SrSnHfZrO6 in R3m
functional: HSE06@PBE
calculated smallest direct gap: 4.851 eV

MnB2 in P6/mmm
functional: PW91
remark: not the ground state
volume: 7.6 Å³ per atom
expt.: volume 7.93 Å³/atom (diffraction)

WAg intermetallic in Cmmm
functional: PET-OMat-S (machine-learned potential)
remark: doubtful: it relaxed to a cell whose proportions differ from the given one's by over 8%
volume: 16.8 Å³ per atom

silver copper iodide (AgCuI2) in R-3m
functional: r2SCAN
remark: doubtful: it includes the strain energy of another functional's geometry
energy of formation: -0.21 eV per atom

iron fluoride (FeF2) in P42/mnm
functional: PBEsol
remark: not the ground state
volume: 11.7 Å³ per atom
expt.: volume 12.17 Å³/atom (diffraction)

gallium bismuth chloride (Ga2BiCl) in P-6m2, in the unit cell of Ga2SbCl
functional: rev-vdW-DF2
mean distance to the nearest neighbour: 2.658 Å
mean distance from the Bi site to its 3 nearest neighbours: 2.835 Å

InAlB2N4 in R3m
functional: PET-OMAD-S (machine-learned potential)
lowest optical phonon at the zone centre (negative if imaginary): 95.82 cm⁻¹

ordered Ge0.75Si0.25 in P-4m2
functional: PBEsol
remark: doubtful: the gap is so narrow that the bands may be crossed or inverted
calculated band gap: 0.08 eV